DFT results

crystal	space group	system	functional	result	measured
rhombohedral lanthanum iron oxide	-	+2% uniaxial strain along [11-20], other dimensions held	r²SCAN	largest local magnetic moment (spin contribution) 3.944 μB; σ_uniaxial (tensile > 0) 6.197 GPa	unstrained LaFeO3 (Pnma): ordered moment 4 μB (for Fe, 290 K, neutron powder diffraction)
Ti2GaN MAX phase	-	-0.8% uniaxial strain along [1-100]	MS1	theoretical Eg 0.00 eV	-
C12H12N2Po2	P-1	-	rVV10	reciprocal of the direction-averaged inverse hole effective mass 0.543 m0; VRH shear modulus G 5.29 GPa; isotropic Young's modulus in the Voigt–Reuss–Hill (VRH) scheme 13.92 GPa; Poisson's ratio from the Hill-averaged bulk and shear moduli 0.315	-
ordered Mg0.5Zn0.5Ti2Ag	R-3m	-	GGA-PBEsol	formation energy per atom 0.08 eV atom⁻¹	-
Ag2CrO2	P-3m1	spins parallel	HSE	largest local magnetic moment (spin contribution) 2.773 μB	-
CaLa2PbO6	R-3	-	GGA-PBEsol	static k value 21.2	-
Ba3SiO	Pm-3m	-	rMS-RPBEl	formation energy per atom -1.14 eV atom⁻¹	-
NiPd5C2	C2	-	r²SCAN	formation energy per atom 0.15 eV atom⁻¹	-